{"formula": "cubic Au1 Sb1 Sn1", "sg": "P213", "xc": "hybrid DFT (HSE06)", "remark": "doubtful", "density of states within about 0.4 eV of the Fermi energy [states/eV per atom]": 0.326}
{"formula": "tetragonal Ga2 Mg1 Zr1", "sg": "P4/mmm", "xc": "DFT (LDA)", "density of states within about 0.2 eV of the Fermi energy [states/eV per atom]": 0.287, "Fermi velocity averaged over the Fermi surface [10⁵ m/s]": 7.497, "Voigt–Reuss–Hill shear modulus [GPa]": 68.06, "aggregate Young's modulus Y (VRH) [GPa]": 166.7, "elastic stiffness c11 [GPa]": 179.3, "elastic stiffness c12 [GPa]": 45.82}
{"formula": "tetragonal ordered Sc0.5Al0.5N", "sg": "I41/amd", "xc": "r2SCAN+rVV10", "calculated direct band gap [eV]": 1.459}
{"formula": "trigonal As2 H2 O6 Zr1", "sg": "P-3m1", "case": "on the lattice of H2P2ZrO6", "xc": "r2SCANh", "calculated direct band gap [eV]": 6.236}
{"formula": "tetragonal In2 Mg1 Sr1 Zn1", "sg": "I-4m2", "xc": "DFT (r2SCAN)", "formation enthalpy [eV/atom]": -0.3}
{"formula": "wurtzite CdSe", "sg": "P63mc", "case": "-1% biaxial strain in the (10-10) plane", "expt.": "unstrained CdSe (P63mc): volume = 28.05 Å³/atom (diffraction)", "xc": "PET-OMat-S (machine-learned potential)", "volume per atom [Å^3/atom]": 30}
{"formula": "orthorhombic Ni3 Pd1 Si4", "sg": "Amm2", "case": "-2% biaxial strain in the (100) plane", "xc": "HSE12s", "density of states within about 0.2 eV of the Fermi energy [states/eV per atom]": 0.202}
{"formula": "MoWNb2S4Se4", "sg": "Pmm2", "xc": "BEEF-vdW", "remark": "doubtful: the cell and its end members may not have kept one structure", "excess enthalpy over a mechanical mixture of P-6m2 MoNbS2Se2 and P-6m2 WNbS2Se2 [meV atom⁻¹]": -0.939}
{"formula": "Al3P2Sb", "sg": "I-4m2", "case": "+1% biaxial strain in the (001) plane", "xc": "SOGGA", "energy difference ΔE with respect to the unstrained lattice [meV atom⁻¹]": 1.418, "average in-plane normal stress (+ tensile, − compressive) [GPa]": 1.006}
{"formula": "monoclinic Cl1 N3 Pb1", "sg": "P21/m", "xc": "DFT (PBEsol)", "elastic-constant Debye temperature T_D [K]": 249.0}
{"formula": "orthorhombic Al1 Co3 W2", "sg": "Cmmm", "xc": "DFT (PBEsol)", "lowest zone-centre optic mode frequency (negative when imaginary) [1/cm]": 69.67}
{"formula": "Sc2N", "sg": "P63mc", "xc": "hybrid DFT (HSE06)", "lowest zone-centre optic mode frequency (negative when imaginary) [1/cm]": 63.62}
{"formula": "TiVTa2C4", "sg": "P2/m", "xc": "DFT (PBEsol)", "calculated VBM–CBM gap [eV]": 0.0}
{"formula": "cubic P4 Sn3", "sg": "P-43m", "xc": "DFT (PBEsol)", "remark": "without LO-TO splitting", "highest-frequency Γ mode without LO–TO splitting [1/cm]": 308}
{"formula": "Y3PdAg2", "sg": "P4/mmm", "xc": "hybrid DFT (HSE06)", "remark": "without LO-TO splitting", "highest-frequency Γ mode without LO–TO splitting [1/cm]": 156}
{"formula": "cubic Al1 Mg2 Nb1 O6", "sg": "Fm-3m", "xc": "DFT (r2SCAN)", "calculated direct band gap [eV]": 2.443}